{"compound": "MgPt₂Ga₂", "space_group": "No. 164", "method": "r2SCAN+rVV10", "magnetic moment per atom [μB/atom]": 0.00}
{"compound": "RaCeN₂", "space_group": "No. 8", "method": "r2SCANh", "magnetic moment per atom [μB/atom]": 0.00}
{"compound": "C₂₂H₃", "space_group": "No. 2", "system": "carriers: holes", "method": "HSE06", "smallest principal hole effective mass (HSE06) [m_e]": 0.07, "largest principal hole effective mass (HSE06) [m_e]": 3.21, "HSE06 hole DOS mass [m_e]": 0.79, "assured hole density-of-states effective mass (HSE06) [m_e]": 0.54, "valence-band N_v*K* at the HSE06 level": 9.5, "assured HSE06 complexity factor for holes": 5.2}
{"compound": "AgMgF₅", "space_group": "No. 15", "method": "r2SCANh", "ΔH_f [eV/atom]": -2.29}
{"compound": "CuAuSiTe3", "space_group": "Cc", "system": "temperature: 600, bands: hse06, carriers: electrons, doping: 19", "method": "strained cells' stresses (r2SCAN)", "input longitudinal modulus for the AMSET calculation [GPa]": 89}
{"compound": "corundum-type V2O3", "space_group": "R-3c", "lab value": "V2O3 (C2/c): band gap 0.6 eV (at an unstated temperature)", "method": "r²SCAN", "theoretical E_g [eV]": 0.00}
{"compound": "AgZn₂Al", "space_group": "No. 166", "method": "GGA-PBEsol", "crystal density [g/cm³]": 7.21, "formation energy with respect to competing phases [meV atom⁻¹]": 39, "DOS at the Fermi level [per eV per atom]": 0.27}
{"compound": "Dy4PbSb3", "space_group": "Pm-3m", "method": "r²SCAN", "remark": "4f levels left out", "theoretical E_g [eV]": 0.00}
{"compound": "Pd2Pt8As3Se5", "space_group": "P1", "method": "GGA-PBEsol", "electrical resistivity at 300 K [μΩ cm]": 41.0}
{"compound": "In₂Ga₂Hf₅O₁₆", "space_group": "No. 12", "method": "HSE06", "theoretical E_g [eV]": 5.00}
{"compound": "Pt₂TiO₆", "space_group": "No. 136", "method": "r2SCAN+U, harmonic", "lowest q = 0 optical phonon wavenumber at the r2SCAN+U level (negative for an unstable mode) [1/cm]": 93, "r2SCAN+U maximum zone-center phonon frequency without the nonanalytic correction [1/cm]": 799, "r2SCAN+U frequency of the lowest cell-doubling zone-boundary phonon (imaginary modes listed as negative) [1/cm]": 62, "lowest phonon frequency ω_min in r2SCAN+U (negative if imaginary, otherwise set to 0) [1/cm]": 0, "upper limit of the r²SCAN+U phonon spectrum [1/cm]": 801, "centroid of the r2SCAN+U phonon DOS [1/cm]": 412}
{"compound": "Re₂SiO₆", "space_group": "No. 162", "system": "temperature: 300", "method": "HSE06", "κ_L along c at 300 K (HSE06, phonon BTE) [W/(m·K)]": 58.43}
{"compound": "B2S3", "space_group": "Cc", "lab value": "B2S3 (amorphous): density 1.55 g/cm³ (298 K); B2S3 (phase not stated): cohesive energy 4.4 eV per atom (heats of formation)", "method": "r²SCAN", "crystal density [g/cm³]": 2.74, "formation energy with respect to competing phases [meV atom⁻¹]": 85, "E_coh per atom [eV/atom]": 4.64}
{"compound": "Sr₇Mn₄O₁₅", "space_group": "No. 139", "method": "r2SCAN+U", "ΔH_f [eV/atom]": -2.70}
{"compound": "CoGa4N5", "space_group": "P3m1", "method": "GGA-PBEsol", "crystal density [g/cm³]": 6.20, "formation energy with respect to competing phases [meV atom⁻¹]": 40, "DOS at the Fermi level [per eV per atom]": 0.15}
{"compound": "Be₃SiS₅", "space_group": "No. 20", "method": "r2SCAN+rVV10", "ΔH_f [eV/atom]": -1.05}